Computed values

formula & symmetry & system & observed & functional & remark & maximum zone-center phonon frequency (no LO-TO splitting) [cm-1] \\
\hline
trigonal Rb$_2$PdC$_2$ & P$\bar{3}$m1, trigonal & - & highest zone-centre phonon 1842 cm⁻¹ (powder, Raman) & PBEsol & without LO-TO splitting & 1823 \\
2H-SiC & - & +2% (11$\bar{2}$0) biaxial strain & unstrained SiC (3C (zinc blende), F-43m): highest zone-centre phonon 797.5 cm⁻¹ (292 K, FTIR reflectance) & GFN1-xTB (tight binding) & without LO-TO splitting & 668 \\
layered hexagonal AlN & - & initial structure: P63/mmc & AlN (F-43m): highest zone-centre phonon 646 cm⁻¹ (film, infrared spectroscopic ellipsometry) & PBEsol & without LO-TO splitting & 688 \\
tetragonal Sr$_3$HfSnO$_7$ & I4mm, tetragonal & - & - & CHGNet 0.3.0 (machine-learned potential) & without LO-TO splitting & 675 \\
hexagonal TaGe & P6$_3$/mmc, hexagonal & - & - & PET-OMat-S (machine-learned potential) & without LO-TO splitting & 285 \\
trigonal PbCdTe$_2$ & P3m1, trigonal & - & - & PBEsol & without LO-TO splitting & 143 \\
cubic AlF$_3$ & - & +0.75% (111) biaxial strain & - & PBEsol & without LO-TO splitting & 650 \\
tetragonal LiIn & P4/mmm, tetragonal & - & - & revPBE & without LO-TO splitting & 304 \\
rock-salt HfN & - & - & - & LDA & without LO-TO splitting & 520 \\
TiS$_2$ & - & nanosheet, same cell size and shape as ZrS$_2$ & - & PBEsol & without LO-TO splitting & 310 \\
hcp La & - & -1.6% (0001) biaxial strain & - & PET-OMat-S (machine-learned potential) & without LO-TO splitting & 44 \\
cubic K$_6$NCl$_3$ & Fm$\bar{3}$m, cubic & - & - & PET-MAD-S 1.6 (machine-learned potential) & without LO-TO splitting & 346 \\
tetragonal YSc$_2$InN$_4$ & P4mm, tetragonal & -0.75% (001) biaxial strain & - & r2SCAN & without LO-TO splitting & 614 \\
tetragonal TaRu$_2$Al & P4/mmm, tetragonal & under +5.4% shear between [100] and [001] & - & PBE & without LO-TO splitting & 359 \\
hexagonal MoRu & P$\bar{6}$m2, hexagonal & - & - & PBE & without LO-TO splitting & 153 \\
L12 LaSn$_3$ & Pm$\bar{3}$m, cubic & - & - & MACE-MPA-0 (machine-learned potential) & without LO-TO splitting & 127 \\